Simulation summary

Formula  Symmetry  Functional  Mean atomic volume [Å3/atom]  experimental value
beta-tin Ge  I4_1/amd, no. 141  PET-OMat-S (machine-learned potential)  19  Ge (Fd-3m): volume = 22.63 Å³/atom (298 K, diffraction)